Computed values

At the BLYP level, tetragonal Mg4SnPbP4 [I-42m] shows a density of states within about 0.4 eV of the Fermi energy of 0.410 states/eV per atom and a max. Γ phonon freq. (computed cell) of 247.5 cm^-1.

At the WC level, the (001) surface of AuIn2Sn2 [C2/m] (6.4 Å film) shows a density of states within about 0.2 eV of the Fermi energy of 0.438 states/eV per atom.

According to optB88-vdW, TiTaAlC [P-3m1] has a density of states within about 0.4 eV of the Fermi energy of 0.315 states/eV per atom.

At the HSE06@PBE level, a neutral In vacancy in monoclinic InAlN2 [Cm] ((10-10) biaxial strain ε = +1% (indexed on the ordered crystal's axes), 32 atoms per cell) (remark: doubtful) shows a computed largest energy gap near the Fermi level of 0.887 eV. When Al0.5In0.5N (alloy, wurtzite, P63mc) is measured, the optical gap is 2.56 eV (film, sputtered on sapphire, degenerate n-type 10^20-10^21 cm-3, Burstein-Moss shifted).

According to GGA-PBE, rhombohedral In4P2AsSb [R3m] has an elastic constant C33 of 95.03 GPa, an elastic constant C44 of 21.91 GPa, a Hill-averaged Poisson ratio of 0.287 and a hardness (Vickers, empirical estimate) of 3.658 GPa.

At the GGA-PBEsol level, WZ AlAs(10-10) (13.9-Å-thick slab) shows an E_vac − E_CBM of 3.96 eV. Measurements on AlAs (F-43m) find an electron affinity of 3.5 eV (300 K).

At the SevenNet-l3i5 (machine-learned potential) level, a Sb dopant on a Se site (next to 3 Mo) in trigonal MoVS2Se2 [P3m1] (1 of 8 replaced) (remark: doubtful: it includes the strain energy of another functional's geometry) shows a substitution energy E_sub of 1.21 eV.

At the GGA-PBE level, orthorhombic KLiHfN2 [Pmm2] shows a computed largest energy gap near the Fermi level of 1.771 eV and a computed highest occupied to lowest unoccupied eigenvalue gap of 1.771 eV.

According to vdW-DF-cx, a neutral Cd-on-Zn antisite (site 2 of 2) in orthorhombic MgCd2Zn3O6 [C222] (supercell size: 24 atoms) has a computed largest energy gap near the Fermi level of 0.461 eV and a computed highest occupied to lowest unoccupied eigenvalue gap of 0.461 eV.

According to GGA-PBEsol, tetragonal ScCo2Si2(100) [I4/mmm] (5.6-Å-thick slab) has a density of states within about 0.2 eV of the Fermi energy of 0.759 states/eV per atom.

At the PET-OMat-S (machine-learned potential) level, tetragonal MnFeAl2Sn2(001) [P-4m2] (6.0-Å-thick slab) shows a surface energy of 0.68 J/m2.

According to LDA, CdI2-type CoO2 has a density of states within about 0.2 eV of the Fermi energy of 0.912 states/eV per atom, an average Fermi velocity of 1.553 10⁵ m/s, a spin polarisation in the vicinity of the Fermi level of -44.55 % and a largest local spin magnetic moment μ_spin of 0.559 μ_B.

According to GGA-PBEsol, a neutral Fe vacancy in tetragonal FeNi6Sb [P4/mmm] (supercell size: 32 atoms) has a density of states within about 0.4 eV of the Fermi energy of 0.890 states/eV per atom, a spin polarisation in the vicinity of the Fermi level of -33.26 %, a net spin magnetic moment per cell of 17.43 μ_B and a largest local spin magnetic moment μ_spin of 2.877 μ_B.

According to LDA, a neutral Zn vacancy (site 2 of 4) in monoclinic MgZn2O3 [Cm] (supercell size: 24 atoms) has a net spin magnetic moment per cell of 1.903 μ_B and a largest local spin magnetic moment μ_spin of 0.306 μ_B.

At the LDA level, an Ag dopant on a Fe site in tetragonal MnFePtNi [P4mm] (1 of 8 replaced) shows a substitution energy E_sub of 0.67 eV.

At the PBE+D3(BJ) level, a sheet of Sn2GeSe6 [P-31m] (2 layers) shows an E_vac − E_CBM of 5.44 eV.

At the EAM (force field) level, rhombohedral W2Mo5 [R-3m] shows a Hill-averaged shear modulus G_H of 133.0 GPa, a polycrystalline Young's modulus (Hill) of 347.1 GPa, an elastic constant C11 of 469.3 GPa, an elastic constant C12 of 205.8 GPa, an elastic constant C13 of 212.2 GPa and an elastic constant C33 of 464.6 GPa.

At the r²SCAN level, a Ti dopant on a Nb site (next to 3 C and 3 N) in hexagonal Nb5C2N3 [P-6m2] (dopant: Ti, 5%) shows a density of states within about 0.4 eV of the Fermi energy of 0.436 states/eV per atom.

According to PBE0@PBE, monoclinic GaAlAsSb [Pm] has a computed largest energy gap near the Fermi level of 1.483 eV and a computed highest occupied to lowest unoccupied eigenvalue gap of 1.483 eV.

At the GGA-PBE level, orthorhombic Cd4HgTe5(100) [Imm2] (9.2-Å-thick slab) shows an E_vac − E_CBM of 3.91 eV.

According to r²SCAN+SOC, Sb substituting for Ge in Si4C3Ge [Amm2] (1 in 4) (remark: doubtful: it includes the strain energy of another functional's geometry) has a substitution energy E_sub of 2.02 eV.

At the PW91 level, orthorhombic Ni2GeSi [Pmm2] (remark: doubtful: it includes the strain energy of another functional's geometry) shows a heat of formation of -0.28 eV per atom.

According to PBE+D3(BJ), tetragonal AlBP2 [P-4m2] has a volume per atom of 15.8 Å³ per atom.

At the GGA-PBE level, orthorhombic CrAs [Pnma] shows a cell parameter a of 5.669 Å, a lattice parameter b of 3.580 Å, a c-axis length of 6.276 Å, a density of 6.619 g/cc, an avg. NN distance r_NN of 2.476 Å and a separation of the closest pair of atoms of 2.476 Å. In experiments on it, a = 5.652, b = 3.465, c = 6.209 Å (powder X-ray diffraction, on the paper's own axes) and the density is 6.81 g/cm³ (B31 (MnP type)).